Simulation summary

AuSe3Y4 (space group Cmmm, No. 65) by r²SCAN → optical absorption per unit volume of a small spherical particle in water between 400 and 700 nm 27 μm²/μm³, optical absorption per unit volume of a small spherical particle in water between 700 and 1350 nm 11 μm²/μm³
Pt5ZnGe (space group P4/mmm) by r²SCAN → worst-axis resistivity scaling figure of merit ρ0 × λ 11.9 ×10⁻¹⁶ Ω m²
Bi5LaO9 (space group Cm, No. 8) by r2SCAN+rVV10 → Vzz(La) -2.78 ×10²¹ V/m², (Vxx − Vyy)/Vzz at the La site 0.66, La NQCC (absolute value) 13.8 MHz, highest La NQR frequency 2.83 MHz
CeIr5 (space group P6/mmm, No. 191) by r²SCAN → NN Ir–Ir separation 2.63 Å, nearest-neighbour bond length d(Ce–Ir) 3.04 Å
CuP4 (space group P21/c, No. 14) by HSE → theoretical VBM–CBM gap 0.0 eV
CuF4Na2 (space group P21/c, No. 14) by r²SCAN → bulk modulus K 54 GPa; vs experiment: bulk modulus 46.1 GPa (neutron powder diffraction to 5 GPa)
K3LiSe2 (space group Ibam, No. 72) by r2SCAN+rVV10 → energy spacing of the two uppermost valence bands 0.00 eV
O2Si (space group Cmc21, No. 36) by r²SCAN → Si 3p orbital occupancy per atom 0.9, Si 3p-band center vs. VBM (occupied states) -4.55 eV, O 2p orbital occupancy per atom 5.2, O 2p-band center vs. VBM (occupied states) -2.67 eV
BaIn4Sn3 (space group P4/mmm, No. 123) by r²SCAN → optical absorption per unit volume of a small spherical particle in water between 400 and 700 nm 11 μm²/μm³, optical absorption per unit volume of a small spherical particle in water between 700 and 1350 nm 3.3 μm²/μm³
RbAuPaTe3 (space group Cmcm) by r2SCAN+rVV10 → density of states effective mass for electrons 9.7 m_e, effective density of states in the conduction band at 300 K 7.6e+20 per cm³, energy offset of the next same-spin conduction band 0.00 eV, valence-band density-of-states effective mass 24 m_e, effective density of states at the valence band edge at 300 K 2.9e+21 per cm³, E(VB) − E(VB−1) in the spin channel of the valence-band maximum 0.00 eV
Ti5GeSb3 (space group P63/mcm) by r²SCAN → bare Drude plasma energy 2.35 eV, smallest principal value of unscreened ħω_p 2.15 eV, lowest plasmon frequency 17.99 eV, percentage of solar radiation absorbed by an opaque slab 45 %, luminous transmittance of a 10 nm thick film 29 %, width of the energy range where the principal components of Re ε differ in sign 0.00 eV
DyPtGa (space group Pnma) by r²SCAN → worst-axis resistivity scaling figure of merit ρ0 × λ 22.6 ×10⁻¹⁶ Ω m²